{"formula": "GaN", "case": "ε_biax = +3.6% in the (11-20) plane", "xc": "GGA-PBEsol", "remark": "without LO-TO splitting", "highest phonon wavenumber at q = 0 (without LO–TO splitting) [cm^-1]": 620, "experiment": "unstrained GaN (P63mc): highest zone-centre phonon = 692 cm⁻¹ (300 K, inelastic x-ray scattering)"}